DFT results

crystal & space group & lab value & method & K$_0$ [GPa] \\
\hline
Cd$_3$Li & No. 221 & - & MACE-MPA-0 (machine-learned potential) & 36 \\
GeO$_{12}$Si$_4$Sn & No. 5 & - & rigid-ion Morse (force field) & 30 \\
Ir$_2$NiRuSi$_8$ & No. 47 & - & PET-OMat-S (machine-learned potential) & 170 \\
PdNiSi2 & Pmn21 & - & PET-OMat-S (machine-learned potential) & 150 \\
gamma-CuBr & F-43m & bulk modulus 36.6 GPa (powder, high-pressure neutron diffraction) & DFT-LDA & 61 \\
Ge$_2$SiSn$_3$ & No. 156 & - & SevenNet-l3i5 (machine-learned potential) & 55 \\
magnesium metasilicate & No. 12 & MgSiO3 (perovskite (orthorhombic), Pnma): bulk modulus 246.4 GPa (298 K, adiabatic) & SevenNet-0 (machine-learned potential) & 106 \\
ordered CdS$_{0.4}$Se$_{0.2}$Te$_{0.4}$ & No. 160 & - & DFT (PBEsol) & 49 \\
AuIn$_2$Ni & No. 12 & - & PET-OMat-S (machine-learned potential) & 88 \\
Al$_4$Ir$_2$NiRu & No. 47 & - & r2SCAN meta-GGA & 224 \\
Ga6PNAs4 & Cm & - & PET-OMAD-S (machine-learned potential) & 75 \\
zinc-blende CdSe & F-43m & CdSe (P63mc): bulk modulus 53.4 GPa & r²SCAN+D3(BJ) & 55 \\
Cu$_2$S$_2$Se$_2$SnZn & No. 1 & - & PET-OMAD-S+D3(BJ) (machine-learned potential) & 77 \\
MgO$_4$Sn$_3$ & No. 25 & - & SevenNet-l3i5+D3(BJ) (machine-learned potential) & 35 \\
Cu3Al2InO6 & C2/m & - & DFT (PBEsol) & 164 \\
Hf3Ru3BiAsP & P-6 & - & PET-OMat-S (machine-learned potential) & 150 \\